| Crystal | Symmetry | System | experiment | Functional | Result |
|---|---|---|---|---|---|
| ScIn2GaO6 | R3 | +3% biaxial strain in the (0001) plane | - | r2SCAN | computed band gap 2.47 eV |
| Zn2SeTe | P3m1 | at 4 GPa | - | Stillinger-Weber (force field) | lowest optical phonon at the zone centre (negative if imaginary) 76.85 cm⁻¹ |
| BiFeO3 | R3c | -1% biaxial strain in the (10-10) plane | unstrained BiFeO3 (R3c): ordered moment 3.8 μB (for Fe, approximate) | LDA | spin polarisation near the Fermi level -67.28 %; largest spin moment on one atom 2.108 μB; energy relative to the unstrained cell 1.400 meV/atom; mean in-plane stress, positive in tension -1.763 GPa |
| zinc-blende GaN | F-43m | +1% biaxial strain in the (001) plane | unstrained GaN (zinc blende, F-43m): electronic permittivity 5.35 (single crystal, 300 K) | PBEsol | lowest optical phonon at the zone centre (negative if imaginary) 525.6 cm⁻¹; mean electronic relative permittivity 6.071 |
| ZrPtGe | F-43m | - | - | LDA | computed smallest direct gap 1.852 eV |
| monoclinic BaBiO3 | C2/m | +0.5% biaxial strain in the (001) plane | unstrained BaBiO3 (C2/m): volume 16.42 Å³/atom (diffraction) | SevenNet-0 (machine-learned potential) | volume 17.3 Å³ per atom |
| CaCr3Co4O12 | Im-3 | - | - | PBE+U | formation energy -1.72 eV per atom |
| ScBiNi2O6 | C2 | - | - | PBE+U | magnetic moment 0.00 μB per atom |